DFT results

Q: What does DFT-r2SCAN give for Sr2Rh2Si (C2/c)?
A: The V/N is 23 Å³ per atom.

Task: estimate the revTPSS result for Pd5Mn3 (Cmmm).
Answer: V/N 14 Å³ per atom

Task: estimate the r2SCAN+rVV10 result for CsLiCdTe2 (I-4m2).
Answer: V/N 33 Å³ per atom

Q: What does DFT-r2SCAN give for V5As3 (P63/mcm)?
A: The V/N is 14 Å³ per atom.

Q: What does DFT-r2SCAN give for GaPtNi2 (P4/mmm) (NM calculation)?
A: The V/N is 12 Å³ per atom.

Q: What does DFT-r2SCAN give for NiCuSr2N2 (P21/c)?
A: The V/N is 18 Å³ per atom.

Task: estimate the optB86b-vdW result for Bi2Ge3Se6 (R3m).
Answer: V/N 26 Å³ per atom

Q: What does r2SCAN+rVV10 give for InKSe2 (I4/mcm)?
A: The V/N is 28 Å³ per atom.
Experiment gives InKSe2 (C2/c) a volume of 31.17 Å³/atom (diffraction).